* Y3TaO7 (Cmme): SevenNet-0 (machine-learned potential) volume 13.2 Å³/atom; vs experiment: Y3TaO7 (C2221): volume 13.17 Å³/atom (diffraction)
* tungsten molybdenum nitride (W3Mo5N8) (P-3m1), -2% uniaxial strain along [1-100]: PET-OMat-S (machine-learned potential) volume 10.1 Å³/atom
* NbW4 (C2/m): PET-OMat-S (machine-learned potential) volume 16.5 Å³/atom
* RbPbI2Br (Pmmm), at 6 GPa: PBEsol volume 34.4 Å³/atom
* magnesium cadmium zinc oxide (Mg2CdZn2O5) (Cm), R3m order with 40% unlike pairs: PBE volume 13.2 Å³/atom
* SnGe7 (P3m1): LAK volume 25.9 Å³/atom
* cuprite Cu2O, -1.5% uniaxial strain along [111]: rigid-ion Morse (force field) volume 12.9 Å³/atom; vs experiment: unstrained Cu2O (Pn-3m): volume 12.97 Å³/atom (diffraction)
* ZrHfCN (P-6m2), -2% biaxial strain in the (0001) plane: MACE-MPA-0 (machine-learned potential) volume 12.1 Å³/atom
* GePb7C7Sn (P3m1): PBE volume 20.3 Å³/atom
* Fe-Pt-Ni compound Fe2Pt3Ni3 (P4mm), +1% biaxial strain in the (001) plane: PET-OMat-S (machine-learned potential) volume 13.1 Å³/atom
* beta′-AgMg, +3% uniaxial strain along [110]: LDA volume 17.1 Å³/atom; vs experiment: unstrained AgMg (Pm-3m): volume 17.64 Å³/atom (diffraction)
* copper nickel gallium selenide (CuNi4GaSe8) (F-43m): PBEsol volume 18.3 Å³/atom
* WAsBr (P3m1): PBE+D3(BJ) volume 19.4 Å³/atom
* gallium aluminum nitride (GaAl2N3) (C222): PBEsol volume 10.8 Å³/atom
* Mn-Co compound MnCo2 (Fd-3m): PBEsol volume 11.6 Å³/atom
* AlBN2 (P-6m2), at 2 GPa: PET-MAD-S 1.6+D3(BJ) (machine-learned potential) volume 11.9 Å³/atom
* TaNb2WC2 (P3m1), -1% biaxial strain in the (0001) plane: PBE volume 13.5 Å³/atom
* SnSi2CGe2 (Imm2), -1% biaxial strain in the (001) plane: PBEsol volume 18.8 Å³/atom
* ScIn2GaO6 (R3), -2.4% biaxial strain in the (0001) plane: r2SCAN+D3(BJ) volume 11.3 Å³/atom
* γ-WO3: PBE volume 14.3 Å³/atom; vs experiment: volume 13.22 Å³/atom (diffraction)
* BaAlSiH (P3m1): PBE volume 21.1 Å³/atom
* ruthenium cobalt nickel silicide (Ru2Co2NiSi10) (R3m), +2% biaxial strain in the (0001) plane: PBEsol volume 13.8 Å³/atom
* lanthanum scandium gallium oxide (La2ScGaO6) (P4/mmm): PBE volume 12.8 Å³/atom
* delafossite CuTaN2 (R-3m), -3% uniaxial strain along [1-100]: r2SCAN volume 12.2 Å³/atom; vs experiment: unstrained CuTaN2 (R-3m): volume 12.38 Å³/atom (293 K, diffraction)